Q: What does DFT-HSE06 give for orthorhombic ordered InSe0.5S0.5 in No. 31 (superlattice with a 2 + 2 repeat)?
A: The calculated E_gap is 1.9 eV.

Q: What does HSE06+D3(BJ) give for TaNbS4 in R3m (2 + 2 superlattice)?
A: The calculated E_gap is 0.0 eV.

Task: estimate the TASK result for K4ZnCdPbSn in Cm.
Answer: calculated E_gap 0.7 eV

Q: What does DFT-HSE06 give for CaPd2GeSi in P4/nmm?
A: The calculated E_gap is 0.0 eV.

Task: estimate the GW (G0W0@HSE06) result for tetragonal Nb2CoIrSi2 in No. 115 (superlattice with a 1 + 1 repeat).
Answer: calculated E_gap 0.7 eV

Task: estimate the DFT-HSE06 result for cubic Ba2GaNbO6 in No. 225.
Answer: calculated E_gap 4.9 eV

Q: What does DFT-HSE06 give for monoclinic Mg2Zn2Cd2S4TeSe in No. 8 (superlattice with a 1 + 1 repeat)?
A: The calculated E_gap is 1.8 eV.

Q: What does DFT-PBEsol give for rhombohedral Hf2CSe in No. 160?
A: The calculated E_gap is 0.0 eV.

Experimentally, SnSe2 (P-3m1) has a band gap of 1.0 eV (1T layered hexagonal (trigonal), optical absorption).
Q: What does DFT (LDA) give for 1T-SnSe2 in P-3m1?
A: The calculated E_gap is 0.2 eV.

In experiments on MoP (P-6m2), the band gap is 0 eV (a metal, no gap).
Q: What does DFT-r2SCAN give for hexagonal molybdenum phosphide?
A: The calculated E_gap is 0.0 eV.

Q: What does rev-vdW-DF2 give for tetragonal ordered Sr0.5Ca0.5F2 in No. 129 (superlattice with a 2 + 2 repeat)?
A: The calculated E_gap is 6.8 eV.

Q: What does r2SCAN-L give for rhombohedral Hf3Nb3Sn2 in No. 155 (superlattice with a 1 + 1 repeat)?
A: The calculated E_gap is 0.0 eV.